DFT results

## La5YO9 (P3m1), neutral La vacancy defect (site 2 of 5), 45-atom cell
DFT-PBE results
average outward displacement of the defect's nearest neighbors: 0.349 Å
maximum change in position of a host atom: 1.032 Å

## orthorhombic GeS (Pnma)
rVV10 results
a: 10.82 Å
lattice parameter b: 3.727 Å
unit-cell edge length c: 4.410 Å
calculated density: 3.911 g/cm³
average nearest-neighbor distance: 2.487 Å
average layer spacing d_avg: 5.408 Å
lab value: a = 10.44, b = 3.65, c = 4.3 Å (diffraction, on the paper's own axes), density = 4.24 g/cm³ (orthorhombic, single crystal, calculated from X-ray cell)

## PdCo5NiAgIn4 (Pmm2)
DFT (LDA) results
net magnetic moment μ: 0.47 μB per atom

## GeSi5N8 (I-4), O-for-N substitution (next to 1 Ge and 2 Si), 1 in 16
HSE06@PBE results
theoretical largest energy gap near the Fermi level: 2.068 eV
theoretical electronic gap between occupied and empty levels: 1.179 eV
net magnetic moment of the simulation cell (spin only): 1 Bohr magnetons
maximum site-projected spin moment: 0.228 Bohr magnetons

## MgCo6Si4Ge2 (P3m1)
RPBE results
remark: doubtful: it includes the strain energy of another functional's geometry
MgCo6Ge6–MgCo6Si6 mixing energy (P6/mmm endmembers as reference): 1.695 meV/atom

## NbWTe4 (P-6m2), neutral Nb-on-Te antisite (next to 3 Nb), 24-atom cell, from the pure elements
rev-vdW-DF2 results
ΔE_f: 2.66 eV

## HfZrNb2O8 (I-42m)
MACE-MPA-0 (machine-learned potential) results
Γ-point frequency of the computational cell's topmost phonon branch: 675.0 cm-1
HfNbO4–ZrNbO4 mixing energy (P-4m2 endmembers as reference): 0.984 meV/atom

## W2MoSi6 (C222)
DFT-HSE06 results
theoretical E_g: 0.37 eV

## AlCu (R-3m), (11-20) surface, 6.9 Å film
DFT-PBEsol results
E_surf: 1.30 J/m^2

## SnO2(0001) surface (P3_221), 8.3 Å film
MACE-MPA-0 (machine-learned potential) results
E_surf: 0.30 J/m^2

## MnSb (P6_3/mmc)
DFT-PBEsol results
mean density of states in a window of roughly ±0.4 eV centred on E_F: 0.815 states/eV per atom
DOS spin polarization near E_F: -30.14 %
maximum site-projected spin moment: 2.872 Bohr magnetons
lab value: ordered moment = 3.3 μB (powder, for Mn, 293 K, form factor extrapolated to H = 0, neutron diffraction)

## SnSSe (P3m1), nanosheet, 4 layers
DFT (LDA) results
energy of cleavage: 0.23 J/m^2